Computed values

merenskyite (PdTe2) was studied in LAK, where its V/N equals 28 Å3/atom. As measured, PdTe2 (P-3m1) has a volume of 23.90 Å³/atom (113 K, diffraction).